Calculated properties

Crystal, Space group, System, experiment, Theory, Result
LiGdHg7Zn7Se8S8, Cm, (201) surface, -, r²SCAN+rVV10, specific surface energy 0.49 J m-2
Ta26C27, Fm-3m, -, -, DFT-r2SCAN, crystallographic density Dx 13.98 g/cm³; formation energy with respect to competing phases 36 meV per atom; E_coh 8.42 eV atom⁻¹; electronic DOS g(EF) 0.24 per eV per atom
In7AsP6, Cmc21, -, -, r²SCAN+rVV10, shear modulus of elasticity 32 GPa; Young's modulus E 84 GPa
ZrSnS3, R-3, -, "ZrSnS3 (Pnma): volume = 23.63 Å³/atom (295 K, diffraction)", r²SCAN+rVV10, cell volume per atom 24.2 Å3/atom
GdI2, P-3m1, -, -, r²SCAN+rVV10, crystallographic density Dx 6.15 g/cm³; formation energy with respect to competing phases 93 meV per atom; E_coh 3.81 eV atom⁻¹; electronic DOS g(EF) 0.65 per eV per atom
Tm₃BO₆, Cmc2₁, -, -, DFT-r2SCAN, formation energy -3.64 eV atom⁻¹
TiW₂Au, P4₂/mmc, -, -, DFT-r2SCAN, cell volume per atom 16.1 Å3/atom
V₂₇ON₂₆, P-6m2, spin-paired calculation, -, DFT-r2SCAN, crystallographic density Dx 6.35 g/cm³; E_coh 6.07 eV atom⁻¹; electronic DOS g(EF) 0.098 per eV per atom
Al₂PI₃, I-42d, tellurium atom occupying an iodine lattice site (Te_I), -, "r²SCAN, against HSE06's band edges", "position of the defect's donor level below E_CBM 2.64 eV; acceptor transition level relative to the valence band maximum 1.03 eV; deepest defect transition level, from the nearer of the VBM and CBM 1.03 eV; peak position of the acceptor luminescence band 1.44 eV; classical carrier capture barrier ΔEb 1.35 eV"
Li₈HgCd₃S₈, Cmm2, -, -, "the study of doping limits (r²SCAN+rVV10, against HSE06's band edges)", n-type doping limit below the conduction band minimum 1.10 eV
SmTc₂Si₂, I4/mmm, (105) facet, -, DFT-r2SCAN, work function φ 3.77 eV
SrO3, Aea2, interstitial H, -, "r²SCAN, against HSE06's band edges", "deepest defect transition level, from the nearer of the VBM and CBM 0.87 eV; acceptor transition level relative to the valence band maximum 0.87 eV; formation energy of H_i⁺ at the VBM -0.09 eV"
(NH4)8IrO4(IO4)7, P-4, -, -, HSE06+D3, cell volume per atom 11.1 Å3/atom
La5N4H, C2/m, -, -, DFT-r2SCAN, shear modulus of elasticity 56 GPa; Young's modulus E 140 GPa
Ca₂HfZrO₆, P2₁/c, -, -, DFT-r2SCAN, compression modulus 167 GPa
CaY₂Th₄Se₁₂, P-31m, -, -, G0W0 with spin-orbit coupling, computed electronic band gap 3.41 eV
BiBO3, P213, -, -, DD-r²SCANH with spin-orbit coupling, excess of the smallest direct bandgap over the fundamental bandgap at the DD-r2SCANH level 0.02 eV
Ba₅Al₅Sn, P-6m2, -, -, DFT-r2SCAN, crystallographic density Dx 4.36 g/cm³; formation energy with respect to competing phases -14 meV per atom; E_coh 3.29 eV atom⁻¹; electronic DOS g(EF) 0.35 per eV per atom
Ni₁₆Pt₁₅AuGe₇Si₂₄B, P1, -, -, DFT-r2SCAN, formation energy with respect to competing phases 41 meV per atom; electronic DOS g(EF) 0.31 per eV per atom
NbAlSb, P4/nmm, -, -, DFT-r2SCAN, average vacancy-set energy 2.59 eV
NbVO₅, Pnma, -, -, DFT-r2SCAN, cell volume per atom 13.6 Å3/atom
InAlO₃, Pna2₁, hydrogen in an interstitial position (Hᵢ), -, "the study of a defect (r²SCAN, against HSE06's band edges)", "formation energy of the defect with the Fermi level at mid-gap, under growth conditions that favour it -0.54 eV"
Sr₅CaFe₄O₁₂, Amm2, -, -, r²SCAN+U, maximum magnetic moment on an individual atom 3.75 μB; magnetisation μ0M 0.00 T; energy of the lowest non-ferromagnetic order relative to the ferromagnetic state -206 meV per magnetic atom
Cs8PdI6, I4/mmm, (112) surface, -, r²SCAN+rVV10, specific surface energy 0.26 J m-2
SbI₃Br₂Cl₆, P-1, -, -, r²SCAN+D4, crystallographic density Dx 3.58 g/cm³; formation energy with respect to competing phases -5 meV per atom
CuGaSi₂O₆, C2/c, (11-1) facet, -, DFT-r2SCAN, valence band maximum below the vacuum level 5.83 eV
NaSr₄SnSe₄, I-4, -, -, DFT-r2SCAN, formation energy -1.91 eV atom⁻¹
In₈Al₄SbAs₁₁, P1, -, -, r²SCAN+rVV10, formation energy -0.41 eV atom⁻¹
Ti₂WB₇, R-3m, -, -, DFT-r2SCAN, crystallographic density Dx 6.96 g/cm³; formation energy with respect to competing phases 36 meV per atom; E_coh 6.81 eV atom⁻¹; electronic DOS g(EF) 0.18 per eV per atom
Ba₂Cu₅Si₂, Cmcm, -, -, DFT-r2SCAN, magnetization M 0.00 μB per atom
Sr₄In₂N, I4₁/amd, (103) facet, -, DFT-r2SCAN, specific surface energy 0.66 J m-2
HfTiRu2, Fm-3m, (110) surface, -, RPBE, ΔE_CO* (RPBE) -2.03 eV